When Y6PtAs2S3 [C2/m, no. 12] is calculated with r2SCAN meta-GGA, the mean atomic volume is 23.0 Å³/atom.
When SrCaCo [C2/m, no. 12] is calculated with r2SCAN+rVV10, the mean atomic volume is 34.0 Å³/atom.
Experiment gives C14H24Si2 (C2/m) a volume of 10.27 Å³/atom (173 K, diffraction). We ran r2SCAN+rVV10 on C14H24Si2 [C2/m, no. 12] and found that its mean atomic volume is 9.5 Å³/atom.
When EuAu5Ga [I-4m2, no. 119] is calculated with r2SCAN meta-GGA, the mean atomic volume is 19.5 Å³/atom.